Simulation summary

Task: estimate the revPBE result for w-indium nitride.
Answer: average volume per atom 17 Å3/atom
In the lab, InN (P63mc) shows a volume of 15.39 Å³/atom (diffraction).

Q: What does DFT-PBEsol give for half-Heusler TiNiGe in F-43m?
A: The ΔEf is -0.7 eV atom⁻¹.

Q: What does SevenNet-0 (machine-learned potential) give for NbWC in P4/nmm?
A: The Voigt–Reuss–Hill shear modulus is 79.48 GPa, the Hill-averaged Young's modulus is 217.3 GPa, the elastic constant C11 is 346.3 GPa, the elastic constant C12 is 255.2 GPa, the elastic constant C13 is 214.6 GPa and the elastic constant C33 is 395.4 GPa.

Q: What does DFT-r2SCAN give for hR3-calcium disilicide (at 2 GPa) (remark: doubtful)?
A: The phonon-induced electrical resistivity parallel to the basal plane at 300 K is 47.20 μΩ·cm, the 300 K lattice-scattering resistivity along c is 31.72 μΩ·cm, the EPC constant λ is 0.154 and the conduction-electron mean free path at 300 K is 15.40 nm.
Measurements on CaSi2 (3-layer polytype, R-3m) at ambient pressure find a resistivity of 33.2 μΩ cm (polycrystal, 273 K).